DFT results

rhombohedral ordered Cd0.5Zn0.5S [#160] by LDA (remark: doubtful: it includes the strain energy of another functional's geometry) -> formation energy -0.75 eV per atom
trigonal ScGaS3 [#156], sheet, 1-layer by PBE+D3(BJ) -> formation energy -1.35 eV per atom
La2Zr2O7 [Fd-3m] by PBE (remark: doubtful: it includes the strain energy of another functional's geometry) -> formation energy -3.48 eV per atom [measured: formation enthalpy -4102 kJ/mol (powder, 298 K, high-temperature oxide melt drop solution calorimetry)]
Ti6BGaSi [P-6] by PET-OMAD-S (machine-learned potential) -> formation energy -0.58 eV per atom
trigonal HfSeTe [#156] by vdW-DF-C09 (remark: doubtful: it includes the strain energy of another functional's geometry) -> formation energy -1.10 eV per atom
monoclinic ordered In0.5Ga0.5P0.5As0.5 [#8] by PET-OMAD-S+D3(BJ) (machine-learned potential) -> formation energy -0.20 eV per atom
Sn2Sb2Te5 [R3m] by vdW-DF-cx (remark: doubtful: it includes the strain energy of another functional's geometry) -> formation energy -0.20 eV per atom
gamma-InSe [#160] by LDA (remark: doubtful: it includes the strain energy of another functional's geometry) -> formation energy -0.46 eV per atom [measured: formation enthalpy -118 kJ/mol (rhombohedral, 298 K)]
monoclinic Au2PTe3I2 [#6] by LDA (remark: doubtful: it includes the strain energy of another functional's geometry) -> formation energy -0.09 eV per atom
SnGe2Bi3Sb3Se12, sheet by PBE (remark: doubtful: it includes the strain energy of another functional's geometry) -> formation energy -0.27 eV per atom
tetragonal Y6GaC2Pb [#123] by PBE (remark: doubtful: it includes the strain energy of another functional's geometry) -> formation energy -0.58 eV per atom
monoclinic ordered In0.625Ga0.25Al0.125P [#6] by PET-OMAD-S (machine-learned potential) -> formation energy -0.28 eV per atom
monoclinic As2Se3 [#12] by PET-OMAD-S (machine-learned potential) (remark: doubtful: it includes the strain energy of another functional's geometry) -> formation energy -0.13 eV per atom [measured: As2Se3 (phase not stated): formation enthalpy -102.51 kJ/mol (single crystal, 298.15 K)]
rhombohedral GeSb2S2Te2 [#160] by optB88-vdW (remark: doubtful: it includes the strain energy of another functional's geometry) -> formation energy -0.25 eV per atom
Bi3SbTe6 [Pm], sheet, 1 layer by PBE+D3(BJ) -> formation energy -0.11 eV per atom
monoclinic ordered Sc0.4In0.2Ga0.4N [#8] by PET-OMAD-S+D3(BJ) (machine-learned potential) -> formation energy -0.95 eV per atom
rhombohedral HfTiC [#160] by PET-OMAD-S (machine-learned potential) -> formation energy -0.68 eV per atom
monoclinic WGeSi [#12] by revPBE (remark: doubtful: it includes the strain energy of another functional's geometry) -> formation energy -0.07 eV per atom
HfPtSi [Pnma] by PET-OMAD-S (machine-learned potential) -> formation energy -1.17 eV per atom
In3PSb2 [Imm2] by revPBE+D3(BJ) (remark: doubtful: it includes the strain energy of another functional's geometry) -> formation energy -0.02 eV per atom
tetragonal PbRuO4 [#113] by PBE -> formation energy -0.90 eV per atom
SnSi3O8 [C2/m] by LDA (remark: doubtful: it includes the strain energy of another functional's geometry) -> formation energy -2.72 eV per atom
monoclinic K2H4PN [#6] by MACE-MPA-0+D3(BJ) (machine-learned potential) -> formation energy -0.42 eV per atom
rhombohedral KRb3SeS4 [#160] by PBE -> formation energy -0.67 eV per atom
orthorhombic CoPtGeSi [#31] by r2SCAN -> formation energy -0.43 eV per atom
monoclinic TaSn3Se8 [#12] by rev-vdW-DF2 -> formation energy -0.44 eV per atom
MnPtSb [F-43m] by PET-OMat-S (machine-learned potential) -> formation energy -0.38 eV per atom
rhombohedral ordered Cd0.5Zn0.5Sn0.5Ge0.5O3 [#146] by r2SCAN -> formation energy -1.67 eV per atom
tetragonal InSn3 [#139] by PBE -> formation energy 0.04 eV per atom
orthorhombic RhIrO4 [#65] by PBE -> formation energy -0.84 eV per atom
trigonal Rh3Co7Ru2 [#150] by PBEsol -> formation energy 0.11 eV per atom
CsCl-type NiAl by r2SCAN (remark: doubtful: it includes the strain energy of another functional's geometry) -> formation energy -0.69 eV per atom [measured: formation enthalpy -121 kJ/mol]